| Compound | Symmetry | System | Functional | Remark | Result | lab value |
|---|---|---|---|---|---|---|
| monoclinic Ba2SrPbSe4 | P2/m | neutral Sr antisite on the Ba site (SrBa) (site 1 of 2), calculated in a cell of 32 atoms | GW (G0W0@r2SCAN) | - | calculated maximum gap around the Fermi energy 3.309 eV; calculated energy of the lowest unoccupied state relative to the highest occupied state 3.309 eV | - |
| monoclinic ordered Ge0.6Si0.4 | C2/c | Ga-on-Ge substitution (GaGe) (site 1 of 3), sublattice concentration 1/18 | HSE06 | - | calculated maximum gap around the Fermi energy 0.856 eV; calculated energy of the lowest unoccupied state relative to the highest occupied state 0.000 eV | Ge0.6Si0.4 (alloy, amorphous): optical gap 1.41 eV (film, hydrogenated alloy) |
| tetragonal KHBr2 | I4/mcm | Cl-on-Br substitution (ClBr), sublattice concentration 1/16 | r²SCAN | - | calculated maximum gap around the Fermi energy 5.184 eV; calculated energy of the lowest unoccupied state relative to the highest occupied state 5.184 eV | - |
| zircon-type LuVO4 | I41/amd | Nb-on-Lu substitution (Nb_Lu), sublattice concentration 1/6 | HSE06 | - | calculated maximum gap around the Fermi energy 3.677 eV; calculated energy of the lowest unoccupied state relative to the highest occupied state 0.646 eV | undoped LuVO4 (I41/amd): band gap 3.8 eV (single crystal) |
| monoclinic Cd2Zn2Se3Te | Cm | Br-on-Se substitution (BrSe) (site 1 of 6), sublattice concentration 1/12 | mBEEF | - | calculated maximum gap around the Fermi energy 1.173 eV; calculated energy of the lowest unoccupied state relative to the highest occupied state 0.000 eV | - |
| orthorhombic BaO3 | Aea2 | P-on-O substitution (PO) (5-fold site), P doping level: 8.33% | TASK | - | calculated maximum gap around the Fermi energy 1.440 eV; calculated energy of the lowest unoccupied state relative to the highest occupied state 1.440 eV | - |
| tetragonal YGa6AlN8 | P-42m | - | vdW-DF-cx | - | calculated maximum gap around the Fermi energy 1.773 eV; calculated energy of the lowest unoccupied state relative to the highest occupied state 1.773 eV | - |
| monoclinic Ag2HgGeS2Se2 | C2 | neutral Se antisite on the S site (SeS), calculated in a cell of 32 atoms | HSE06 | - | calculated maximum gap around the Fermi energy 0.837 eV; calculated energy of the lowest unoccupied state relative to the highest occupied state 0.837 eV | - |
| MnTeMoO6 | - | sheet | r²SCAN | - | calculated maximum gap around the Fermi energy 1.670 eV; calculated energy of the lowest unoccupied state relative to the highest occupied state 1.670 eV | - |
| monoclinic CaZnTeO5 | C2/c | - | GW (G0W0@HSE06) | - | calculated maximum gap around the Fermi energy 4.910 eV; calculated energy of the lowest unoccupied state relative to the highest occupied state 4.910 eV | - |
| triclinic K2PbSeTe | P-1 | Au-on-Pb substitution (AuPb), sublattice concentration 1/6 | DD-RSH-CAM | - | calculated maximum gap around the Fermi energy 1.124 eV; calculated energy of the lowest unoccupied state relative to the highest occupied state 0.923 eV; total magnetization of the cell 1 μB; highest spin magnetic moment among all atomic sites 0.177 μB | - |
| tetragonal In3Ga2P4As | I-4m2 | Se-on-As substitution (SeAs), sublattice concentration 1/5 | PBEsol | - | calculated maximum gap around the Fermi energy 0.546 eV; calculated energy of the lowest unoccupied state relative to the highest occupied state 0.000 eV | - |
| monoclinic Ba2LuBiO6 | C2/m | - | r²SCAN | - | calculated maximum gap around the Fermi energy 2.267 eV; calculated energy of the lowest unoccupied state relative to the highest occupied state 2.267 eV | - |
| monoclinic NaAgV2O4F4 | P2/c | Hf-on-vanadium substitution (Hf_V), sublattice concentration 1/8 | PBE0 | doubtful | calculated maximum gap around the Fermi energy 2.100 eV | - |
| LiNbFeSn | F-43m | Ru substituting for Fe, 1 in 8 | AM05 | - | calculated maximum gap around the Fermi energy 0.563 eV; calculated energy of the lowest unoccupied state relative to the highest occupied state 0.563 eV | - |
| Ag2HPO4 | P3112 | Pb substituting for Ag (5-fold site), 1 in 6 | r²SCAN | - | calculated maximum gap around the Fermi energy 1.404 eV; calculated energy of the lowest unoccupied state relative to the highest occupied state 0.000 eV | - |
| orthorhombic Mg3Zn4O7 | Imm2 | - | LDA | - | calculated maximum gap around the Fermi energy 1.592 eV; calculated energy of the lowest unoccupied state relative to the highest occupied state 1.592 eV | - |
| orthorhombic RbFeS2 | Immm | - | DSH | - | calculated maximum gap around the Fermi energy 3.669 eV; calculated energy of the lowest unoccupied state relative to the highest occupied state 3.669 eV; highest spin magnetic moment among all atomic sites 4.102 μB | RbFeS2 (C2/c): ordered moment 1.83 μB (for Fe) |
| Ba2LaTaO6 | R-3 | - | HSE06 | - | calculated maximum gap around the Fermi energy 5.189 eV; calculated energy of the lowest unoccupied state relative to the highest occupied state 5.189 eV | - |
| rhombohedral ordered ZnS0.25Te0.75 | R3m | P-on-Te substitution (PTe) (site 2 of 3), sublattice concentration 1/12 | HSE06 | - | calculated maximum gap around the Fermi energy 1.511 eV; calculated energy of the lowest unoccupied state relative to the highest occupied state 0.000 eV | - |
| tetragonal RuAl2 | I4/mmm | - | revPBE0 | doubtful | calculated maximum gap around the Fermi energy 1.189 eV; calculated energy of the lowest unoccupied state relative to the highest occupied state 1.189 eV | RuAl2 (Fddd): band gap 0.3 eV (polycrystal, 95% dense, Arrhenius fit of resistivity above 500 K) |
| Y2GeCl2 | - | neutral Cl antisite on the Ge site (ClGe) in a sheet, calculated in a cell of 45 atoms | LDA | - | calculated maximum gap around the Fermi energy 0.218 eV; calculated energy of the lowest unoccupied state relative to the highest occupied state 0.000 eV | - |
| monoclinic In3Ga5P7Sb | Pm | Ti-on-In substitution (TiIn) (site 2 of 3), sublattice concentration 1/6 | TPSSh | - | calculated maximum gap around the Fermi energy 0.922 eV; calculated energy of the lowest unoccupied state relative to the highest occupied state 0.922 eV; total magnetization of the cell 1 μB; highest spin magnetic moment among all atomic sites 0.787 μB | - |
| MgHgZn2Te4 | P3m1 | neutral Hg-on-Mg antisite, 32-atom cell | LDA | - | calculated maximum gap around the Fermi energy 0.479 eV; calculated energy of the lowest unoccupied state relative to the highest occupied state 0.479 eV | - |
| β-BiTaO4 | - | Ni-on-Bi substitution (NiBi) (site 2 of 2), Ni doping level: 12.5% | HISS | - | calculated maximum gap around the Fermi energy 3.031 eV; calculated energy of the lowest unoccupied state relative to the highest occupied state 3.031 eV; total magnetization of the cell 1 μB; highest spin magnetic moment among all atomic sites 0.924 μB | undoped BiTaO4 (P-1): band gap 3.06 eV (powder, UV-vis diffuse reflectance) |
| Zn2SSe | Cm | - | HSE06 | - | calculated maximum gap around the Fermi energy 2.653 eV; calculated energy of the lowest unoccupied state relative to the highest occupied state 2.653 eV | - |
| tetragonal Sr2H2BrI | P4mm | Te-on-I substitution (TeI), sublattice concentration 1/8 | HISS | - | calculated maximum gap around the Fermi energy 2.876 eV; calculated energy of the lowest unoccupied state relative to the highest occupied state 1.706 eV; total magnetization of the cell 1 μB; highest spin magnetic moment among all atomic sites 0.657 μB | - |
| orthorhombic Ga7PAs4Sb2 | Imm2 | Si-on-As substitution (SiAs) (site 4 of 4), sublattice concentration 1/8 | HSE06 | - | calculated maximum gap around the Fermi energy 0.869 eV; calculated energy of the lowest unoccupied state relative to the highest occupied state 0.000 eV | - |
| monoclinic Sr2SnO2S2 | C2/m | Br-on-S substitution (BrS), sublattice concentration 1/8 | r²SCAN | - | calculated maximum gap around the Fermi energy 2.529 eV; calculated energy of the lowest unoccupied state relative to the highest occupied state 0.000 eV | - |
| triclinic SrI4 | P-1 | neutral Sr vacancy defect (VSr), calculated in a cell of 30 atoms | B3LYP | - | calculated maximum gap around the Fermi energy 1.737 eV | - |
| Cs3Li3As2 | R-3m | Cd substituting for Li, 1 in 12 | PBEsol | - | calculated maximum gap around the Fermi energy 0.971 eV; calculated energy of the lowest unoccupied state relative to the highest occupied state 0.000 eV | - |
| monoclinic Ag2CdO4 | C2/c | Zn-on-Cd substitution (ZnCd), sublattice concentration 1/4 | GW (G0W0@PBEsol) | - | calculated maximum gap around the Fermi energy 1.722 eV; calculated energy of the lowest unoccupied state relative to the highest occupied state 1.722 eV | - |